[DFT-LDA] Y2IrAgC (space group P4/mmm): volume = 18.4 Å³/atom
[MACE-MPA-0 (machine-learned potential)] Gd6As2PSb3 (space group C2/m): volume = 27.7 Å³/atom
[DFT (PBEsol)] Na2OsZnC6N6 (space group Fm-3m): volume = 18.3 Å³/atom
[DFT (PBEsol)] AgCuHgSnSe4 (space group I-4): volume = 25.7 Å³/atom
[BEEF-vdW] SnSi5 (space group I-4m2), at 1.5 GPa: volume = 22.3 Å³/atom
[DFT (PBEsol)] SrCa2Se3 (space group P-3m1): volume = 26.8 Å³/atom
[HSE06+D3(BJ)] H4SnP2F2 (space group C2/m), -2% biaxial strain in the (001) plane: volume = 13.9 Å³/atom
[PET-MAD-S 1.6+D3(BJ) (machine-learned potential)] GeAsSe (space group Pnna), +3% biaxial strain in the (001) plane: volume = 26.4 Å³/atom; vs experiment: unstrained GeAsSe (Pnna): volume = 24.94 Å³/atom (diffraction)
[DFT (PBEsol)] Sr2CaFe3Si6 (space group C2/m): volume = 17.8 Å³/atom
[HSE06 hybrid DFT] Hf6NiSb2 (space group P-62m): volume = 20.5 Å³/atom
[DFT (PBEsol)] BaSr2Cu6Al3 (space group C2/m): volume = 21.1 Å³/atom
[HSE06 hybrid DFT] LaHgHfAs3 (space group P21/m): volume = 23.4 Å³/atom
[optB88-vdW] NbMoSe3Te (space group P3m1): volume = 23.5 Å³/atom
[r2SCAN meta-GGA] YRu2Cu2C (space group P4/mmm): volume = 14.4 Å³/atom
[MACE-MPA-0 (machine-learned potential)] BeAg2SnTe2Se2 (space group C2): volume = 27.8 Å³/atom
[HSE06+D3] YHTe2 (space group P2_1/m): volume = 30.3 Å³/atom